Computed values

Crystal & Symmetry & Case & Method & Remark & Magnetic moment [Bohr magnetons per atom] & experimental value \\
\hline
Co$_{5}$Fe$_{3}$Mn$_{2}$ & P4/mmm & - & AM05 & - & 0.84 & - \\
MnO$_{6}$PbW & P312 & in the unit cell of BaMnWO$_{6}$ & HSE06 & - & 0.33 & - \\
FeMnSn & Pnma & (001)-plane biaxial strain: -3.6% & HSE06 & - & 2.13 & - \\
Mn2NiO8 & P-3 & spins parallel & r2SCAN+rVV10 & - & 0.18 & - \\
Cl$_{6}$Cu$_{2}$Mo & R$\bar{3}$ & ε$_{biax}$ = +1.5% in the (0001) plane, all other strains zero & rev-vdW-DF2 & - & 0.22 & - \\
TiCo2Sn & P4/mmm & -1% biaxial strain in the (001) plane & HSE06 & doubtful & 0.51 & unstrained TiCo2Sn (Fm-3m): saturation moment per atom = 0.5 μB (low temperature compared to Tc, SQUID magnetometry) \\
Co$_{6}$NiPt & C2/m & uniaxially strained by +2.4% along [100], zero transverse strain & PBEsol & - & 1.40 & - \\
CFe$_{2}$SnW & P4/mmm & ε$_{biax}$ = +2% in the (001) plane, all other strains zero & mBEEF & - & 0.79 & - \\
CrIr$_{5}$ & Cmmm & magnetic ordering: 120° spiral & WC & - & 0.00 & - \\
CoAu5 & P4/mmm & -0.75% biaxial strain in the (001) plane & PBEsol & - & 0.30 & - \\
PbCoS2 & P4/nmm & - & MS-PBEl & - & 0.31 & - \\
Ru2Ir2Co & R3m & - & r2SCAN & - & 0.45 & - \\
WMoCo8Al2 & P3m1 & - & PBEsol & - & 0.15 & - \\
FeCoSi & P3m1 & +1% biaxial strain in the (11-20) plane & r2SCAN & - & 1.00 & - \\
CuF$_{4}$Pt & Immm & [100] axis strained uniaxially by +3% & HSE06 & doubtful: the k-mesh, or the interpolation on it, may be too coarse & 0.11 & - \\
Re3S3SeTe2 & Cm & - & sX-LDA & doubtful & 0.11 & - \\
LuNOV & P4/mmm & - & TASK & - & 0.00 & - \\
iron hemiboride & I4/mcm & spin-parallel state & PBEsol & - & 1.11 & Fe2B (I4/mcm): saturation moment per atom = 1.27 μB (0 K, absolute saturation) \\
AsTeU & I4/mmm & - & PBEsol & - & 0.66 & saturation moment per atom = 0.43 μB (magnetization) \\
Co$_{2}$Se & Cmcm & - & rev-vdW-DF2 & - & 0.67 & - \\
Cr$_{3}$Se$_{8}$Sn$_{2}$ & C2/m & - & PBEsol & - & 0.61 & - \\
Mn$_{4}$Se$_{2}$SnTe$_{3}$ & I$\bar{4}$m2 & - & mBEEF & - & 2.00 & - \\
BCo$_{2}$FO$_{3}$ & R$\bar{3}$c & - & B3LYP & not the ground state & 0.86 & - \\
WTi3O8 & Immm & -2.4% biaxial strain in the (001) plane & r2SCAN & - & 0.15 & - \\
Ce$_{2}$Cl$_{2}$Ge & P$\bar{3}$m1 & pressure: 8 GPa & LDA & - & 0.32 & - \\
FeCoPd4Ni5 & Cm & -3% biaxial strain in the (001) plane & HSE06 & - & 0.98 & - \\
V4S5Se2Te & P3m1 & - & HSE06+D3(BJ) & - & 0.35 & - \\
Ag$_{2}$Mn$_{3}$Rh & Pm & - & HISS & - & 0.73 & - \\
Fe$_{3}$SbW$_{2}$ & P6$_{3}$/mmc & - & r2SCAN & - & 1.32 & - \\
Fe$_{5}$PdPt$_{4}$ & Pmmm & pressure: 4 GPa & r2SCAN & - & 1.79 & - \\
NiO$_{6}$SrTaY & F$\bar{4}$3m & - & PBEsol & - & 0.20 & - \\
Al$_{3}$Co$_{2}$Ni & I4/mmm & - & r2SCAN & - & 0.24 & - \\